DFT results

| Crystal | Symmetry | System | Functional | Remark | Result | lab value |
|---|---|---|---|---|---|---|
| 2H-aluminum phosphide | - | - | AM05 | - | V/N 20.7 Å³/atom | - |
| WRu3O8 | Cmmm | - | WC | - | density of states within about 0.4 eV of the Fermi energy 0.508 states/eV per atom | - |
| Li₂NbPO₆ | R3, #146 | - | PBE | - | theoretical direct band gap 3.272 eV | - |
| CdZnSeTe | R3m, #160 | - | PBE0@PBE | - | theoretical VBM–CBM gap 2.25 eV | - |
| Ga₂AlPAs₂ | I-4m2, #119 | +3% biaxial strain parallel to (001), zero out-of-plane strain | PBE | - | mean nearest-neighbour distance 2.489 Å; minimum first-shell coordination distance d_min of P 2.464 Å; longest P–neighbour distance in the first coordination sphere 2.464 Å | - |
| niobium chromium nitride (NbCrN₂) | P4/mmm, #123 | ε_[100] = -3%, uniaxial | PBEsol | - | density of states within about 0.2 eV of the Fermi energy 0.443 states/eV per atom; mean Fermi velocity ⟨vF⟩ 6.023 10⁵ m/s; degree of spin polarisation around EF 1.53 %; maximum spin magnetic moment on a single atom 2.310 μB; uniaxial normal stress (compression negative) -12.71 GPa | - |
| WMoN2 | Pmc21 | +3% biaxial strain in the (100) plane | LAK | - | density of states within about 0.2 eV of the Fermi energy 0.382 states/eV per atom | - |
| K₂MnPI | Ima2, #46 | +3% (100) biaxial strain | PBE | not the ground state | a 6.577 Å; b 7.840 Å; unit-cell edge length c 13.94 Å; ρ_calc 2.689 g/cc; mean nearest-neighbour distance 2.966 Å; minimum first-shell coordination distance d_min of P 2.372 Å | - |
| yttrium scandium aluminum nitride (Y₃Sc₂Al₂N₇) | R3m, #160 | -1.5% biaxial strain parallel to (0001), zero out-of-plane strain | PBE | doubtful: the gap is so narrow that the bands may be crossed or inverted | theoretical VBM–CBM gap 0.12 eV | - |
| lead hafnium titanium oxide (Pb₂HfTiO₆) | P4/mmm, #123 | - | PBEsol | - | V/N 12.9 Å³/atom | - |
| tantalum silicide (TaSi) | Cmmm, #65 | - | optB88-vdW | - | density of states within about 0.2 eV of the Fermi energy 0.427 states/eV per atom; mean Fermi velocity ⟨vF⟩ 8.092 10⁵ m/s | - |
| tetragonal BTO | P4mm, #99 | +3% biaxial strain parallel to (110), zero out-of-plane strain | HSE06 | - | theoretical VBM–CBM gap 3.16 eV | unstrained BaTiO3 (perovskite, P4mm): band gap = 3.3 eV (approximate) |
| intermetallic Y₄AgHg₂Cd | R-3m, #166 | - | MACE-MPA-0 (machine-learned potential) | - | lowest optical phonon frequency at Γ (imaginary shown as negative) 47.42 cm⁻¹ | - |
| L12 Ag₃Au | Pm-3m, #221 | - | PBEsol | - | E_f -0.04 eV per atom | - |
| alpha-Ga2O3 | R-3c | +1.2% uniaxial strain along [11-20] | GFN1-xTB (tight binding) | - | V/N 10.5 Å³/atom | unstrained Ga2O3 (C2/m): volume = 10.44 Å³/atom (273 K, diffraction) |
| K2TaNbO6 | Amm2 | +1.5% biaxial strain in the (001) plane, other dimensions held | HSE06 | - | theoretical direct band gap 3.086 eV | - |
| hafnium niobium nitride (Hf₃NbN₂) | Amm2, #38 | - | PBE | - | density of states within about 0.2 eV of the Fermi energy 0.377 states/eV per atom | - |
| PtNi3 | P2/m | - | LAK | - | density of states within about 0.2 eV of the Fermi energy 0.816 states/eV per atom; mean Fermi velocity ⟨vF⟩ 3.845 10⁵ m/s; degree of spin polarisation around EF -64.88 %; maximum spin magnetic moment on a single atom 0.949 μB | - |
| NbMoSSe₃ | P3m1, #156 | - | PBE | doubtful: it includes the strain energy of another functional's geometry | E_f -0.79 eV per atom | - |
| CoFe | Cmmm | - | PBEsol | - | ρ_calc 8.714 g/cc; mean nearest-neighbour distance 2.413 Å; a 2.779 Å; b 3.990 Å; unit-cell edge length c 3.945 Å; smallest separation between any cobalt atom and another atom 2.413 Å | CoFe (phase not stated): density = 8.3 g/cm³ (Permendur, nominal 50% Co) |
| Ag2Cu2Al | I4mm | - | PBEsol | - | V/N 14.1 Å³/atom | - |
| KGaSSe | - | sheet | PBE | without LO-TO splitting | highest optical phonon frequency at Γ 181 cm⁻¹ | - |
| LiW6Se8 | R-3 | - | PET-OMAD-S (machine-learned potential) | - | E_f -0.45 eV per atom | - |
| Ta₂Re₂S₇Se | P3m1, #156 | - | PBE+D3(BJ) | - | density of states within about 0.4 eV of the Fermi energy 0.705 states/eV per atom; degree of spin polarisation around EF 1.71 %; maximum spin magnetic moment on a single atom 0.182 μB | - |
| Ge3Si5 | P3m1 | +1.8% shear strain between [1-100] and [11-20] | GFN1-xTB (tight binding) | doubtful: the gap is so narrow that the bands may be crossed or inverted | theoretical VBM–CBM gap 0.11 eV | - |
| lead tin titanium oxide (Pb₂SnTiO₆) | P4mm, #99 | - | PBEsol | without LO-TO splitting | highest optical phonon frequency at Γ 730 cm⁻¹ | - |
| MgAl₂CGe | P3m1, #156 | - | PBE | - | a 3.767 Å; unit-cell edge length c 6.420 Å; ρ_calc 3.430 g/cc; mean nearest-neighbour distance 2.300 Å | - |
| titanium tantalum tungsten nitride (TiTaWN₃) | Pm, #6 | - | PBEsol | - | V/N 10.0 Å³/atom | - |
| manganese zinc boride (Mn₅Zn₅B₂) | C2, #5 | - | PBE | - | magnetization M 0.05 Bohr magnetons per atom | - |
| Ga₂TeS | P-6m2, #187 | +0.75% (0001) biaxial strain | PBE+D3(BJ) | - | lowest optical phonon frequency at Γ (imaginary shown as negative) 23.21 cm⁻¹ | - |
| TaMoSSe₃ | P3m1, #156 | +2% biaxial strain parallel to (0001), zero out-of-plane strain | PBE+D3(BJ) | - | mean nearest-neighbour distance 2.533 Å; minimum first-shell coordination distance d_min of Ta 2.473 Å; longest Ta–neighbour distance in the first coordination sphere 2.603 Å | - |
| wurtzite indium nitride | - | at a pressure of 1.5 GPa | PBEsol | - | a 3.525 Å; unit-cell edge length c 5.693 Å; ρ_calc 6.986 g/cc; mean nearest-neighbour distance 2.149 Å; minimum first-shell coordination distance d_min of N 2.149 Å; longest N–neighbour distance in the first coordination sphere 2.157 Å | InN (hexagonal, P63mc) at ambient pressure: density = 6.88 g/cm³ (298 K); InN (wurtzite, P63mc) at ambient pressure: a = 3.545, c = 5.703 Å (298 K) |